{"formula": "rock-salt PbSe", "sg": "Fm-3m", "xc": "PET-OMAD-S (machine-learned potential)", "bulk modulus B0 [GPa]": 48, "measured": "bulk modulus 54 GPa (clausthalite)"}
{"formula": "K2HfCl6", "sg": "Fm-3m", "xc": "DFT (PBEsol)", "bulk modulus B0 [GPa]": 17}
{"formula": "cubic KZnF₃", "xc": "DFT (PBEsol)", "bulk modulus B0 [GPa]": 83, "measured": "bulk modulus 77.6 GPa (from measured elastic constants)"}
{"formula": "MgSc₂ZrO₆", "sg": "P2₁/c, #14", "xc": "MACE-MPA-0 (machine-learned potential)", "bulk modulus B0 [GPa]": 152}
{"formula": "chalcopyrite MgSiN₂", "sg": "I4̄2d, #122", "xc": "DFT (PBEsol)", "bulk modulus B0 [GPa]": 179, "measured": "MgSiN2 (Pna21): bulk modulus 184 GPa (powder)"}
{"formula": "NaTaO₃", "sg": "R3c, #161", "xc": "DFT (PBEsol)", "bulk modulus B0 [GPa]": 137}
{"formula": "Sn₉Ge₃O₁₆", "sg": "C222, #21", "xc": "MACE-MPA-0 (machine-learned potential)", "bulk modulus B0 [GPa]": 61}
{"formula": "TiO₂", "sg": "P4₂/mnm, #136", "case": "using the ZrO₂ cell parameters", "xc": "MACE-MPA-0 (machine-learned potential)", "bulk modulus B0 [GPa]": 34, "measured": "unstrained TiO2 (rutile, P42/mnm): bulk modulus 210 GPa (298 K)"}
{"formula": "AgNiCu₂Al₄", "sg": "Pmmm, #47", "xc": "PET-OMat-S (machine-learned potential)", "bulk modulus B0 [GPa]": 118}
{"formula": "Ca", "sg": "Fm3̄m, #225", "case": "P = 8 GPa", "xc": "PBEsol+D3(BJ)", "bulk modulus B0 [GPa]": 43, "measured": "Ca (fcc, Fm-3m) at ambient pressure: bulk modulus 17.2 GPa (298 K, annealed)"}
{"formula": "HfTiCN", "sg": "P4/mmm", "xc": "PET-OMAD-S (machine-learned potential)", "bulk modulus B0 [GPa]": 253}
{"formula": "Cu₂InAlTe₄", "sg": "I4̄, #82", "xc": "SevenNet-l3i5+D3(BJ) (machine-learned potential)", "bulk modulus B0 [GPa]": 54}